DFT results

Task: estimate the HSE12s result for hexagonal TaNb$_{7}$N$_{8}$ in P$\bar{6}$m2.
Answer: mean density of states in a window of roughly ±0.4 eV centred on E$_{F}$ 0.142 states/eV per atom and alloy formation enthalpy from the P63/mmc parent compounds NbN and TaN -2.505 meV atom⁻¹

Task: estimate the DFT-LDA result for YCo5 in P6/mmm.
Answer: magnetic moment per atom 1.1 Bohr magnetons per atom
In the lab, YCo5 (P6/mmm) shows a saturation moment per atom of 1.367 μB.

Q: What does EAM (force field) give for orthorhombic TiCu$_{2}$ in Cmcm (remark: doubtful: it relaxed to a cell whose proportions differ from the given one's by over 8%)?
A: The V/N is 14 A^3/atom.

Task: estimate the WC result for a neutral Si-site vacancy (V$_\text{Si}$) (site 1 of 5) in orthorhombic GeSi$_{8}$C$_{3}$ in Pmm2 (calculated in a cell of 24 atoms).
Answer: mean density of states in a window of roughly ±0.4 eV centred on E$_{F}$ 0.215 states/eV per atom

Q: What does DFT (PBEsol) give for As substituting for Ge (site 2 of 3) in SnGe6Si in I-4 (1 in 24) (remark: doubtful)?
A: The substitution energy is 0.3 eV.

Q: What does WC give for the (010) surface of MgIn2 in Cm (6.7 Å film)?
A: The mean density of states in a window of roughly ±0.2 eV centred on E$_{F}$ is 0.388 states/eV per atom.

Q: What does DFT (PBEsol) give for orthorhombic Ba$_{3}$Al$_{2}$GeSi in Imm2?
A: The E$_{f}$ is -0.5 eV per atom.

Q: What does OFR2 give for Si substituting for C (next to 3 Hf and 3 Ta) in V2HfTa2C5 in R3m (1 in 20) (remark: doubtful: it includes the strain energy of another functional's geometry)?
A: The substitution energy is 4.3 eV.

Task: estimate the PET-MAD-S 1.6 (machine-learned potential) result for Ta replacing Nb (Ta$_\text{Nb}$) in hexagonal ZrNbAlC in P6$_{3}$mc (site fraction 1/8).
Answer: substitution energy 0.0 eV

Q: What does hybrid DFT (HSE06) give for La replacing Sc (La$_\text{Sc}$) (next to 1 Co, 4 Rh, 6 Sc and 3 Zn) in rhombohedral Sc$_{4}$Rh$_{2}$CoZn in R$\bar{3}$m (site fraction 1/16)?
A: The substitution energy is 1.4 eV.

Q: What does hybrid DFT (HSE06) give for the (100) facet of monoclinic Pt$_{6}$Ni$_{5}$Al in C2/m (thickness t = 6.5 Å) (remark: doubtful)?
A: The work function Φ is 4.7 eV.

Task: estimate the BEEF-vdW result for B substituting for C (next to 4 Ge) in Ge6Si5C3 in Cm (1 in 6).
Answer: mean density of states in a window of roughly ±0.4 eV centred on E$_{F}$ 0.098 states/eV per atom